{"formula": "GaAlN2", "sg": "P3m1", "case": "(11-20) surface, 7.9 Å film", "xc": "LDA", "calculated energy band gap [eV]": 2.0}
{"formula": "PbSnO2", "sg": "R3m", "xc": "PBEsol", "calculated energy band gap [eV]": 1.1}
{"formula": "Al3InGa2As6", "sg": "P1", "xc": "PBEsol", "calculated energy band gap [eV]": 0.9}
{"formula": "zinc blende HgTe", "case": "(110) facet, slab thickness = 13.8 Å", "xc": "PBE", "calculated energy band gap [eV]": 0.4, "measured": "bulk HgTe (zincblende, F-43m): band gap 0.0 eV (298 K, zero-gap, direct)"}
{"formula": "CdTeMoO6", "sg": "P-42_1m", "case": "2D slab, N = 2 layers", "xc": "HSE06@PBE", "calculated energy band gap [eV]": 4.5, "measured": "bulk CdTeMoO6 (tetragonal, P-421m): band gap 3.59 eV"}
{"formula": "ordered Sn0.5Ge0.5Se2", "sg": "C2/m", "case": "2D slab, 1L", "xc": "PBE+D3(BJ)", "calculated energy band gap [eV]": 0.2}
{"formula": "Sn2S3Se", "sg": "Pm", "case": "sheet, 3 layers", "xc": "PBE+D3(BJ)", "calculated energy band gap [eV]": 0.9}
{"formula": "HfTiO4", "sg": "Pc", "xc": "GW (G₀W₀@PBE)", "calculated energy band gap [eV]": 4.7, "measured": "HfTiO4 (orthorhombic, Pbcn): optical gap 3.42 eV (nanostructure, nanocrystalline sputtered film, allowed indirect transition, optical transmission)"}
{"formula": "thortveitite-type Mg2As2O7", "sg": "C2/m", "case": "(110) surface, 5.1 Å film", "xc": "HSE06@PBE", "calculated energy band gap [eV]": 5.3}
{"formula": "BiSbSe2Te", "sg": "P2/m", "xc": "HSE06@PBE", "calculated energy band gap [eV]": 0.7, "measured": "BiSbSe2Te (tetradymite solid solution, R-3m): band gap 0.3 eV (77 K, scanning tunneling spectroscopy)"}
{"formula": "ordered InTe0.5S0.5", "sg": "Cm", "xc": "HSE06@PBE", "remark": "doubtful: a single step from semilocal orbitals may not be sound here", "calculated energy band gap [eV]": 0.2}
{"formula": "ordered AlP0.5As0.5", "sg": "R3m", "xc": "HSE06@PBE", "calculated energy band gap [eV]": 2.1}